DFT results

DFT-LDA predicts that ordered GeS0.25Se0.75 (Pm) has a calculated E_gap of 0.44 eV. As measured, GeS0.25Se0.75 (alloy, Pnma) has a band gap of 1.27 eV (nanostructure, diffuse reflectance).

DFT (PBE) gives the (11-20) surface of delafossite LaCuO2 (R-3m) (3.8 Å film) a calculated E_gap of 2.33 eV.

HSEsol gives the (0001) facet of geikielite (MgTiO3) (d_slab = 18.5 Å) a calculated E_gap of 5.25 eV. In the lab, bulk MgTiO3 (R-3) shows a band gap of 3.7 eV (298 K).

HSE06@PBE gives ordered In0.125Ga0.125Al0.75P0.75As0.25 (Cm) a calculated E_gap of 2.09 eV.

DFT (PBEsol) predicts that a (100) film of RhGe (about 9 Å thick, with As for the outermost Ge) has a calculated E_gap of 0.00 eV.

hybrid DFT (HSE06) predicts that ordered Zr0.5Ti0.5O2 (100) (Pmn21) (d_slab = 7.8 Å) has a calculated E_gap of 5.47 eV. In experiments on bulk Zr0.5Ti0.5O2 (alloy, Pbcn), the band gap is 3.65 eV (diffuse reflectance at room temperature).

HSE06@PBE gives a sheet of PdPtCl4 (Pc) (2 layers) a calculated E_gap of 2.44 eV.

DFT (PBE) gives NaLi3Al4O8 (C2) a calculated E_gap of 4.29 eV.

DFT (r2SCAN) predicts that Sc2Co (101) (I4/mcm) (d_slab = 10.5 Å) has a calculated E_gap of 0.00 eV.

SCAN predicts that Co3NiPtCu3Al8 (Pmm2) has a calculated E_gap of 0.00 eV.

DFT (r2SCAN) gives TiSi2O6 (C2) a calculated E_gap of 4.75 eV.

DFT (r2SCAN) gives Pb2MoWO8 (I-4) a calculated E_gap of 3.16 eV.